Nb4C3N (P-6m2, #187) by MACE-MPA-0 (machine-learned potential) → Hill-averaged shear modulus GH 90.40 GPa, polycrystalline Young's modulus (Hill) 247.8 GPa, elastic modulus C11 476.0 GPa, elastic modulus C12 250.1 GPa, elastic modulus C13 208.3 GPa, elastic modulus C33 594.3 GPa
Na3S2O (P3) by GGA-PBEsol (remark: doubtful: the cell is unstable against strain in DFT) → Hill-averaged shear modulus GH 8.20 GPa, polycrystalline Young's modulus (Hill) 22.60 GPa, Poisson's ratio (Voigt–Reuss–Hill average) 0.378, longitudinal wave velocity of the polycrystalline aggregate 4.395 km/s, transverse acoustic velocity vT in polycrystalline form 1.946 km/s, θD^el 244.8 K
TaNbP2 (Pmm2, #25) by MACE-MPA-0 (machine-learned potential) → Hill-averaged shear modulus GH 120.4 GPa, polycrystalline Young's modulus (Hill) 303.5 GPa
Ga2Al2PAs3 (Amm2) by MACE-MPA-0 (machine-learned potential) → Hill-averaged shear modulus GH 37.01 GPa, polycrystalline Young's modulus (Hill) 95.79 GPa
Al4MgZnO8 (F-43m, #216) by GGA-PBE → Hill-averaged shear modulus GH 99.67 GPa, polycrystalline Young's modulus (Hill) 253.6 GPa, highest Γ-point phonon frequency of the simulation cell 737.4 cm⁻¹, excess enthalpy over a mechanical mixture of Fd-3m Al2ZnO4 and Fd-3m Al2MgO4 -1.635 meV/atom, Poisson's ratio (Voigt–Reuss–Hill average) 0.272, longitudinal wave velocity of the polycrystalline aggregate 8.963 km/s
SnSi2CGe2 (Imm2) by PET-OMAD-S (machine-learned potential) → Hill-averaged shear modulus GH 37.24 GPa, polycrystalline Young's modulus (Hill) 98.25 GPa
PbSiGe2 (R3m, #160) by PET-MAD-S 1.6 (machine-learned potential) → Hill-averaged shear modulus GH 27.98 GPa, polycrystalline Young's modulus (Hill) 71.78 GPa, elastic modulus C11 92.50 GPa, elastic modulus C12 35.65 GPa, elastic modulus C13 32.74 GPa, elastic modulus C33 108.7 GPa
Ga4Sb3As (P-43m, #215) by PET-MAD-S 1.6 (machine-learned potential) → Hill-averaged shear modulus GH 31.84 GPa, polycrystalline Young's modulus (Hill) 79.42 GPa, excess enthalpy over a mechanical mixture of F-43m GaSb and F-43m GaAs 18.48 meV/atom, Poisson's ratio (Voigt–Reuss–Hill average) 0.247, empirically predicted hardness HV 4.808 GPa, longitudinal wave velocity of the polycrystalline aggregate 4.165 km/s
HfMn3Fe3Si5Ge (P1, #1) by PET-OMat-S (machine-learned potential) (remark: not the ground state) → Hill-averaged shear modulus GH 103.9 GPa, polycrystalline Young's modulus (Hill) 256.6 GPa, highest Γ-point phonon frequency of the simulation cell 444.7 cm⁻¹, excess enthalpy over a mechanical mixture of P2 HfMn3Fe3Ge6 and P2 HfMn3Fe3Si6 7.909 meV/atom, Poisson's ratio (Voigt–Reuss–Hill average) 0.235, longitudinal wave velocity of the polycrystalline aggregate 6.431 km/s
Si by Tersoff (force field) → Hill-averaged shear modulus GH 51.67 GPa, polycrystalline Young's modulus (Hill) 131.8 GPa, elastic modulus C11 142.5 GPa, elastic modulus C12 75.40 GPa, elastic modulus C44 69.01 GPa, Poisson's ratio (Voigt–Reuss–Hill average) 0.275 [expt.: shear modulus = 66.6 GPa (isotropic aggregate from single-crystal data), Young's modulus = 161 GPa (polycrystal, polysilicon), C11 = 165.7 GPa (single crystal, 293 K, ultrasonic), C12 = 63.9 GPa (diamond cubic, single crystal, 300 K, picosecond acoustics phonon imaging), C44 = 79.57 GPa (diamond, 293 K), Poisson's ratio = 0.279]
Hf3Zr2N5 (R-3m) by MACE-MPA-0 (machine-learned potential) → Hill-averaged shear modulus GH 127.5 GPa, polycrystalline Young's modulus (Hill) 330.0 GPa, elastic modulus C11 430.4 GPa, elastic modulus C12 175.6 GPa, elastic modulus C13 197.1 GPa, elastic modulus C33 405.0 GPa
YTaO4 (P21/c, #14) by SevenNet-0+D3(BJ) (machine-learned potential) → Hill-averaged shear modulus GH 78.30 GPa, polycrystalline Young's modulus (Hill) 204.6 GPa, highest Γ-point phonon frequency of the simulation cell 808.4 cm⁻¹ [expt.: YTaO4 (P2/c): Young's modulus = 182 GPa (film, nanoindentation)]